Simulation summary

When AgCuAl2Te4 in #82 is calculated with r2SCAN+rVV10+SOC, the volume is 28.6 Å³/atom. We ran TM on Zr2AuC in P63/mmc and found that its volume is 16.7 Å³/atom. When B2NP in #160 (biaxially strained by -0.75% in the (0001) plane) is calculated with HSE06, the volume is 8.5 Å³/atom. We ran mBEEF on In2SnS in #122 (uniaxial strain ∥ [110]: +0.75%) and found that its volume is 31.5 Å³/atom. We ran r2SCAN on KTlCu2BrCl3 in P1 and found that its volume is 27.8 Å³/atom. When CuZnHgBO4 in I-4 is calculated with PBEsol, the volume is 10.7 Å³/atom. We ran PBEsol on LaPdNiZn in #160 and found that its volume is 18.7 Å³/atom. When CdI2-type hafnium(IV) selenide (uniaxial strain ∥ [1-100]: +1.6%) is calculated with LDA, the volume is 23.4 Å³/atom. When Ag4Au2TaNbS8 in #115 (biaxially strained by -2% in the (001) plane) is calculated with r2SCAN, the volume is 26.4 Å³/atom. We ran HSE06 on SrScPt2Zn in #22 and found that its volume is 21.5 Å³/atom. We ran rev-vdW-DF2 on BN (boron nitride) in #42 and found that its volume is 8.9 Å³/atom. In experiments on BN (F-43m), the volume is 5.91 Å³/atom (diffraction). When Sn2Ge5C in #35 (biaxially strained by +1.6% in the (100) plane) is calculated with HSE06, the volume is 22.8 Å³/atom. When Cs2Rb2OBr2 in I4/mmm is calculated with r2SCAN+D3(BJ)-ATM, the volume is 38.2 Å³/atom. When TaS (tantalum monosulfide) in #194 is calculated with TPSS, the volume is 15.4 Å³/atom. When Ti2NbN3 in Immm is calculated with HSE06, the volume is 9.7 Å³/atom. We ran PBEsol+U on BaAg2TiF8 in #10 (biaxially strained by -1.5% in the (100) plane) and found that its volume is 15.1 Å³/atom. When PbCdSn2Se4 in #12 is calculated with PBEsol, the volume is 25.9 Å³/atom. When Rb2CdF2Cl2 in #139 (at 1.5 GPa) is calculated with AM05, the volume is 23.1 Å³/atom. When NaAg4Br5 in #139 (biaxially strained by -1.6% in the (001) plane) is calculated with MACE-MPA-0 (machine-learned potential), the volume is 25.1 Å³/atom. We ran PBEsol on Zr2N in #162 and found that its volume is 15.6 Å³/atom. We ran PBEsol on Hf3GaN2 in Immm and found that its volume is 14.0 Å³/atom. When Na2CaCl4 in #65 is calculated with r2SCAN, the volume is 26.0 Å³/atom. When Pt2CuGa in Fm-3m is calculated with PET-MAD-S 1.6 (machine-learned potential), the volume is 13.9 Å³/atom. When RbCu3TeSe in #156 is calculated with HSE06, the volume is 31.3 Å³/atom. We ran r2SCAN on WRh2Al in #123 and found that its volume is 13.9 Å³/atom. When Nb2O2IBr3 in #1 (uniaxial strain ∥ [010]: +3%) is calculated with HSE06+D3(BJ), the volume is 23.2 Å³/atom. When Ga5Al2As4Sb3 in #160 is calculated with HSE12s, the volume is 25.4 Å³/atom. When ordered Ta0.25Nb0.75 in #63 is calculated with r2SCAN+SOC, the volume is 18.0 Å³/atom. When Si3C2 in #8 (biaxially strained by -1.6% in the (001) plane) is calculated with HSE06, the volume is 11.5 Å³/atom. When ordered MgS0.25Te0.75 in #8 is calculated with PBEsol+D3(BJ), the volume is 29.2 Å³/atom. We ran PET-OMat-S (machine-learned potential) on FePdPt2 in #123 (uniaxial strain ∥ [110]: +0.75%) and found that its volume is 14.8 Å³/atom. We ran LDA on Ga2B2As2PSb in #3 and found that its volume is 18.0 Å³/atom.